Simulation summary

With GFN1-xTB (tight binding), we obtain for monoclinic AlBGa2P4 (space group Pm, no. 6) (-1.5% biaxial strain in the (001) plane) a strain energy per atom of 4.630 meV/atom and a mean biaxial stress (tension positive) of -2.579 GPa.
With PET-OMat-S (machine-learned potential), we obtain for CsCl-type CdLa (space group Pm-3m) a compression modulus of 42 GPa.
With SevenNet-l3i5 (machine-learned potential), we obtain for monoclinic CdFeS2Sb2 (space group Pm, no. 6) a compression modulus of 77 GPa.
Calculations on Al3AsSb2 (space group Imm2) with r²SCAN yield a computed minimum direct energy gap of 1.433 eV.
With GGA-PBE, we obtain for Al7CCl12 (space group R-3) a volumetric mass density of 2.354 g/cm^3, a mean nearest-neighbor separation of 2.338 angstrom, a lattice parameter a of 13.33 angstrom, a length of lattice vector c of 8.612 angstrom and a mean distance d_avg of the 6 nearest atoms from the Al site of 2.488 angstrom.
Calculations on tetragonal CsF6Rb2Sc (space group I4/m, no. 87) with r²SCAN yield a lattice parameter a of 6.497 angstrom, a length of lattice vector c of 9.703 angstrom, a volumetric mass density of 3.753 g/cm^3 and a mean nearest-neighbor separation of 2.273 angstrom.
Calculations on tetragonal O3RuSr (space group I4/mcm, no. 140) with GGA-PBE yield a density of states within about 0.2 eV of the Fermi energy of 0.437 states/eV per atom, a DOS spin polarization near EF of -36.01 % and a max. atomic spin moment ms of 1.315 μ_B. As measured, O3RuSr (Pnma) has an ordered moment of 1.4 μB (for Ru, neutron powder diffraction).
With rigid-ion Morse (force field), we obtain for cubic O2Sn (space group Pa-3, no. 205) an average volume per atom of 11.1 Å³ per atom. In experiments on O2Sn (P42/mnm), the volume is 11.92 Å³/atom (diffraction).